HSE06+D3 predicts that stannite Cu2ZnGeS4 (#121) has a calculated band gap of 1.86 eV. As measured, it has a band gap of 2.25 eV (stannite, 300 K, direct). r²SCAN+rVV10, against HSE06's band edges gives the Na interstitial in As4S4 (#15) a donor transition level below the conduction band minimum of 0.85 eV, an acceptor level above the VBM of 1.51 eV and a depth of the deepest CTL from the closest band edge of 0.85 eV. r2SCAN meta-GGA gives the F interstitial in Al5Ge (#65) (remark: sensitive to the k-mesh) a binding energy of a single interstitial F atom of 2.62 eV. rev-vdW-DF2 gives 3R-MoSe2 an enthalpy of formation of -0.68 eV atom⁻¹. When MoSe2 (P63/mmc) is measured, the formation enthalpy is -234.2 kJ/mol (powder, 298.15 K, fluorine-combustion calorimetry). r2SCAN meta-GGA predicts that Ga2S3 (#109) (spin polarization neglected) has a mean atomic volume of 24.5 Å3/atom. In experiments on Ga2S3 (Cc), the volume is 21.34 Å³/atom (294 K, diffraction). HSE06 hybrid DFT predicts that LiGeSbO5 (Cc) has a calculated min. direct gap of 4.32 eV and a calculated band gap in the presence of spin-orbit coupling of 4.33 eV. r2SCAN meta-GGA gives Lu2Si2O7 (#96) a magnetic moment per atom of 0.00 μB/atom. HSE06 hybrid DFT gives Cu12Sb3AsS16 (Amm2) a mean atomic volume of 19.4 Å3/atom. r²SCAN+rVV10 gives GaSe (I4/mmm) a magnetic moment per atom of 0.00 μB/atom. r2SCAN meta-GGA predicts that Mg3MoO6 (R3) has a magnetic moment per atom of 0.00 μB/atom. r2SCAN meta-GGA gives the (010) surface of Sc4As3S (Cmmm) an E_surf of 0.72 J/m2. G0W0 from r²SCAN (with r²SCAN's spin-orbit coupling added) predicts that BaAg2GeS4 (I-42m) has a calculated difference between the direct and fundamental band gaps (G0W0+SOC) of 0.61 eV. harmonic phonons (r²SCAN+U+rVV10, with PBEsol+U's Born charges) predicts that CuV2O6 (#2) has a minimum Γ-point optical phonon frequency using r2SCAN with a Hubbard U correction (imaginary modes negative) of 124 cm-1, a max. phonon frequency at q = 0 (r2SCAN+U, without NAC) of 916 cm-1, a lowest phonon frequency at cell-doubling wave vectors (r2SCAN+U, negative if imaginary) of 61 cm-1, a largest imaginary phonon frequency (r2SCAN+U, reported as negative, 0 if none) of 0 cm-1, a phonon ω_max (r2SCAN+U) of 961 cm-1 and an average phonon frequency (r2SCAN+U) of 406 cm-1. r²SCAN, against HSE06's band edges predicts that P at the S position in ordered Ge0.5Si0.5S2 (#82) has a donor transition level below the conduction band minimum of 2.51 eV, a depth of the deepest CTL from the closest band edge of 1.51 eV and a dopant acceptor ionization energy E_A − E_V of 2.07 eV. r²SCANh predicts that Cu9Al27As17NSe18 (Pmm2) has an enthalpy of formation of -0.73 eV atom⁻¹. r2SCAN meta-GGA predicts that a (120)-oriented TlCu7Ga8O16 surface (#1) (remark: perhaps lowered by a distortion) has an E_surf of 0.70 J/m2. r2SCAN meta-GGA predicts that Ni3AlO6 (#146) has a mean atomic volume of 8.9 Å3/atom. r²SCAN+U gives Ti2TaO6 (#12) a mean atomic volume of 10.7 Å3/atom. r2SCAN meta-GGA gives a (132)-oriented SrTi7Ta8C16 surface (#2) an E_surf of 1.30 J/m2. G0W0 from r²SCAN predicts that zircon ScVO4 (gap: G0W0, wavelength: 589, thickness: 500) has a one-shot GW gap E_g to which the spectrum is adjusted of 4.68 eV. In the lab, it shows an optical gap of 3.49 eV (77 K, lowest band of the luminescence excitation spectrum). r²SCAN+rVV10 predicts that ordered AgGaTe1.5S0.5 (#5) has a bulk modulus B of 50 GPa. r2SCAN meta-GGA predicts that a dilute Br solute in Ga2Ti5N3 (R-3m) has a ΔH_sol(Br on Ga site) of 0.98 eV, an enthalpy of solution of Br substituting for Ga at the solubility limit of 2.75 eV and a change in supercell volume on replacing one gallium atom with bromine of 0.7 Å³. HSEsol predicts that VBe8Sn3Si4P16 (#82) has a maximum local moment m_max of 1.13 μB, a μ_0M_s of 0.00 T and an energy of the lowest non-ferromagnetic order relative to the ferromagnetic state of -10 meV per magnetic atom. r2SCAN meta-GGA predicts that La3BiS6 (#11) has a mean atomic volume of 24.9 Å3/atom.